- monoclinic Ta3Pr3N8 [P2_1/c, #14]: r²SCAN (remark: 4f moments left out) net magnetic moment μ 0.00 μB per atom
- Ti8C7N [P4332], (100) surface, slab: large: r²SCAN r²SCAN ΔE_ads(H) -0.45 eV
- monoclinic Au4Pt2Ti12C9 [C2/m, #12], (001) face, slab: large: r²SCAN r²SCAN ΔE_ads(F) 0.14 eV
- orthorhombic AlLuO3 [Pnma, #62]: HSE volume 9.9 Å³/atom
- rhombohedral Ni3NbZrSi [R3m, #160]: r²SCAN volume 13.5 Å³/atom
- Hg13Te2 [P-3m1]: r2SCAN+rVV10 E_form 0.02 eV per atom
- MgNiTi3SnO10 [P-1], (02-1) surface: the study of adsorption in HSE06+D4 (starting from r2SCAN's structures) ΔE_ads(OH) at the HSE06-D4 level 1.62 eV
- B4 MgS: r2SCAN+rVV10 bulk modulus K 61 GPa; vs observed: MgS (Fm-3m): bulk modulus 78.9 GPa (powder, high-pressure equation of state)
- Lu11AgTa4O28 [P1]: r2SCANh theoretical Eg^SOC 1.85 eV, density 9.57 g cm⁻³, formation energy with respect to competing phases 33 meV/atom
- trigonal Al2ZnP2S [P3m1, #156]: a search for surface states (r2SCAN) theoretical extent of unoccupied surface states into the band gap 0.38 eV, theoretical extent of occupied surface states into the band gap 0.00 eV, theoretical part of the energy gap Eg taken up by surface states 0.38 eV
- hexagonal Mo3Zn2O8 [P6_3mc, #186], no spin: HSE E_form -1.84 eV per atom
- DyTiO3Cl [C2/m]: HSE (remark: 4f levels left out) theoretical Eg^dir 4.97 eV
- rhombohedral GaIrRu3Ge3 [R3, #146]: r²SCAN density 11.35 g cm⁻³, formation energy with respect to competing phases 49 meV/atom, atomization energy per atom 5.34 eV per atom
- triclinic Si4O7S2 [P1, #1]: r²SCAN E_form -2.47 eV per atom
- KTaSiO5 [P-1], no spin: r²SCAN E_form -2.94 eV per atom
- rhombohedral MoAl2MgTe2S4 [R3m, #160]: HSE theoretical Eg^dir 1.26 eV, theoretical Eg^SOC 1.03 eV
- trigonal ZrHf2LiS6 [P-31m, #162]: r²SCAN volume 21.5 Å³/atom
- tetragonal AlPt8PdCo4Fe2 [P4/mmm, #123], (001) face: r²SCAN (remark: perhaps lowered by a distortion) surface energy 1.80 J m⁻²
- orthorhombic PtNi2Hf [Cmcm, #63], neutral vacancy on the Ni sublattice (VNi): r²SCAN ΔM_tot per vacancy 0.00 μ_B
- hexagonal Mo3Ti2HfC6 [P6_3/mcm, #193]: r²SCAN shear modulus 213 GPa, E-modulus 520 GPa
- monoclinic PtNi2Co3 [C2, #5]: r²SCAN shear modulus 88 GPa, E-modulus 233 GPa
- cubic BiBaCsTeO6 [F-43m, #216], (111) face: r²SCAN (remark: may be polar) surface energy 1.00 J m⁻²
- monoclinic Al4CdO7 [C2/c, #15]: r²SCAN E_form -2.95 eV per atom
- cubic Fe6Ba4O12Se [I-43m, #217]: r2SCAN+U+rVV10 volume 20.8 Å³/atom
- Na2CuZnAl3Si2 [Imm2]: r²SCAN net magnetic moment μ 0.00 μB per atom
- trigonal Sc2AgLiO4 [P-3m1, #164]: r²SCAN E_form -2.85 eV per atom
- monoclinic TiGe6NbMoF24 [C2/c, #15]: r2SCAN+U+rVV10 volume 14.9 Å³/atom
- rhombohedral HfMnO3 [R3c, #161]: r2SCAN+U, with HSE06's ε∞ highest Γ-point phonon frequency including LO–TO splitting 759 1/cm
- orthorhombic ordered Mg0.5Zn0.5I2 [Pnma, #62]: r2SCAN+rVV10 theoretical band-gap energy 2.96 eV
- rhombohedral Y2NF [R-3m, #166]: r²SCAN E_form -2.31 eV per atom
- Sc2Si2O7 [P41212]: HSE theoretical band-gap energy 6.54 eV
- orthorhombic Be2Ni5Ta [Cmmm, #65]: r²SCAN shear modulus 66 GPa, E-modulus 178 GPa